{"formula": "o-MnTbO3", "experiment": "static permittivity 17.66 (single crystal, along b, 300 K, infrared reflectivity)", "xc": "HSEsol", "static dielectric constant": 16.7}